Compound & Space group & Functional & Result & experiment \\
\hline
rhombohedral NpRu₂Zn & R3̄m, no. 166 & DFT (PBE) & crystal density 12.24 g/cm3; energy relative to competing phases 153 meV/atom; cohesive energy per atom 4.91 eV/atom; N(EF) 1.71 per eV per atom & - \\
tetragonal Mn₄NBr₅ & I4₁/a, no. 88 & r2SCAN+U+rVV10 & magnetic moment per atom 0.00 Bohr magnetons per atom & - \\
WI3 & P63/mcm & r2SCAN+U+rVV10 & magnetic moment per atom 0.00 Bohr magnetons per atom & - \\
monoclinic FeNb₂Se₄ & Cm, no. 8 & r2SCAN meta-GGA & ΔHf -0.74 eV/atom & - \\
YSb3F12 & R3m & HSE06 hybrid DFT & theoretical smallest direct gap 6.71 eV & - \\
mercury pyroantimonate pyrochlore & - & r2SCAN meta-GGA & atomic volume 12.8 A^3/atom & - \\
cubic Rb₂LiCuCl₆ & Fm3̄m, no. 225 & r2SCAN meta-GGA & ΔHf -1.55 eV/atom & - \\
EuZr4S5 & P-6m2 & the free ion's multiplets & 300 K effective moment of the f-block ion in the free-ion limit 7.9 μB & - \\
monoclinic Cr₃O₂F₄ & P2₁/c, no. 14 & r2SCAN+U & crystal density 4.36 g/cm3 & - \\
tetragonal Au₂MnGa & P4/mmm, no. 123 & r2SCAN meta-GGA & ΔHf -0.20 eV/atom & - \\
Au2PS2 & C2/m & r2SCAN+rVV10 & magnetic moment per atom 0.00 Bohr magnetons per atom & - \\
monoclinic RbSb & C2/m, no. 12 & r2SCAN+rVV10 & atomic volume 48.0 A^3/atom & RbSb (P21/c): volume 41.24 Å³/atom (293 K, diffraction) \\
Tl3Mo2Br9 & P1 & r2SCAN+rVV10 & crystal density 6.08 g/cm3; energy relative to competing phases -10 meV/atom; cohesive energy per atom 3.17 eV/atom & - \\
orthorhombic Li₂CaBeN₂ & Pnnm, no. 58 & r2SCAN meta-GGA & energy relative to competing phases 33 meV/atom & - \\
hexagonal TlCaBiF₆ & P6̄, no. 174 & HSE06 hybrid DFT & theoretical bandgap 4.12 eV & - \\
monoclinic NbMnH₇ & C2/c, no. 15 & r2SCAN meta-GGA & ΔHf -0.01 eV/atom & - \\